Calculated properties

DFT-r2SCAN run on Be₈Mg₇MoP₃₂Si₁₆ in I4̄ finished: calculated band gap = 0.55 eV
DFT-HSE06 run on orthorhombic GaLuO₃ finished: calculated band gap = 5.72 eV
DD-r2SCANH with spin-orbit coupling run on BaGe7P10 in P1 finished: calculated band gap = 1.32 eV
DFT-PBEsol run on Co5Al6 in Immm finished: calculated band gap = 0.00 eV
r2SCAN+rVV10 run on Ag₂HgSe₄Si in I4̄2m finished: calculated band gap = 0.29 eV
DFT-HSE06 run on tetragonal NaO₃Ta finished: calculated band gap = 3.79 eV; vs experiment: NaO3Ta (orthorhombic, Pnma): band gap = 4.1 eV (direct)
DFT-PBEsol run on C₃Ga₂Ta₅ in R3̄m finished: calculated band gap = 0.00 eV
PBE0 run on O₅₆P₁₆TiZr₇ in P1̄ finished: calculated band gap = 5.70 eV
DFT-HSE06 run on CrN₄₈W₇Zr₂₄ in Cm finished: calculated band gap = 2.52 eV
DFT-HSE06 run on O₇Pr₂Zr₂ in Fd3̄m (remark: 4f levels left out) finished: calculated band gap = 5.28 eV
r2SCAN+U run on Ba₃FeO₇Sb in I4mm finished: calculated band gap = 1.63 eV
DFT-HSE06 run on As₂K₄Se₅ in Cm finished: calculated band gap = 2.37 eV
DFT-HSE06 run on GeS₃Sn in P2₁/c finished: calculated band gap = 2.17 eV; vs experiment: band gap = 2.23 eV
DFT-HSE06 run on AgK₂TaTe₄ in Fddd finished: calculated band gap = 2.02 eV
DD-r2SCANH with spin-orbit coupling run on Cu₃RbS₂ in C2/m finished: calculated band gap = 1.73 eV
DFT-HSE06 run on Ag₂O₃Si in P2₁2₁2₁ finished: calculated band gap = 2.03 eV
r2SCANh run on Ag4Ga3Sb(SO4)8 in C2/m finished: calculated band gap = 4.29 eV
DFT-r2SCAN run on BaSb₂Sn in I4/mcm finished: calculated band gap = 0.00 eV
DFT-HSE06 run on GeMg₇O₆₄Zn₅₆ in Cm finished: calculated band gap = 0.00 eV
DFT-HSE06 run on AsSbSe₃ in P2₁/c finished: calculated band gap = 2.02 eV
DFT-HSE06 run on Lu17Al6VO36 in P1 finished: calculated band gap = 3.68 eV
DFT-HSE06 run on HfO₆V₂ in C2/m finished: calculated band gap = 2.97 eV
DFT-r2SCAN run on Al₄BaNi in Cmcm finished: calculated band gap = 0.00 eV
HSE06+D3 run on Ag₂HgSe₂SnTe₂ in C2 finished: calculated band gap = 0.50 eV